cuprostibite (dicopper antimonide)
functional: HSE06+D3
lattice constant a: 3.897 Å
lattice constant c: 6.053 Å
measured: a = 4, c = 6.1 Å (Cu2Sb type)

CoPt3 (Pm-3m, #221)
functional: vdW-DF3-opt2
net moment: 0.7 μB per atom
measured: saturation moment per atom = 0.61 μB

tetragonal magnesium fluoride
functional: r2SCAN
energy of formation: -3.8 eV per atom
measured: formation enthalpy = -1124.2 kJ/mol (sellaite, 298.15 K)

VCl3 (R-3)
functional: r²SCAN+U+rVV10
energy of formation: -1.5 eV per atom
measured: formation enthalpy = -137 kcal/mol, or -1.485 eV/atom (298 K)

polydymite (trinickel tetrasulfide)
functional: r²SCAN+D4
net moment: 0.0 μB per atom

beta-sodium disulfide
functional: HSE06
energy of formation: -0.9 eV per atom
measured: formation enthalpy = -398 kJ/mol (powder, 298.15 K, experimental value quoted from the National Bureau of Standards tables)

cubic lead(II) fluoride
functional: HSEsol
isotropic shear modulus: 26.1 GPa
isotropic Young's modulus: 70.6 GPa
isotropic Poisson's ratio: 0.352
elastic constant C11: 118 GPa
elastic constant C12: 60.6 GPa
elastic constant C13: 60.6 GPa
measured: shear modulus = 22.97 GPa (fluorite, 300 K, Hill average of single-crystal elastic constants, ultrasonic pulse), Young's modulus = 60.6 GPa (β), Poisson's ratio = 0.333 (fluorite, 300 K, Hill average of single-crystal elastic constants, ultrasonic pulse), C11 = 88.8 GPa (fluorite, single crystal), C12 = 46.63 GPa (cubic, single crystal, 298 K)

erbium aluminum garnet (Ia-3d, #230)
functional: HSE06+D3
lattice constant a: 11.840 Å
measured: a = 11.98 Å (garnet)

α-bismuth
functional: PBEsol
lattice constant a: 4.525 Å
lattice constant c: 11.645 Å
measured: a = 4.546, c = 11.862 Å (rhombohedral layered (hexagonal setting), single crystal, 300 K, X-ray diffraction)

lithium metagermanate (Cmc21, #36)
functional: RPBE
static permittivity: 7
measured: static permittivity = 9.5

palladium iodate (Pbca, #61)
functional: revPBE
remark: it relaxed far from the starting structure
energy of formation: -0.1 eV per atom

perovskite samarium chromite
functional: PBE+D3
volume: 11 Å³ per atom
measured: SmCrO3 (Pm-3m): volume = 11.50 Å³/atom (diffraction)

NiCO3 (R-3c)
functional: BLYP
energy of formation: -1.1 eV per atom
measured: formation enthalpy = -664 kJ/mol (298 K)

half-Heusler HfNiSn (F-43m)
functional: revPBE+D3
lattice constant a: 6.044 Å
measured: a = 6.08 Å (half-Heusler, MgAgAs type)

La3Si2 (P4/mbm, #127)
functional: MS2
energy of formation: -0.6 eV per atom

BiCdO2Cl (P21/m, #11)
functional: r²SCAN0
lattice constant a: 6.104 Å
lattice constant b: 4.111 Å
lattice constant c: 7.584 Å
cell angle β: 100.86 degrees
measured: a = 7.588, b = 4.14, c = 6.059 Å (293 K, powder X-ray diffraction, on the paper's own axes)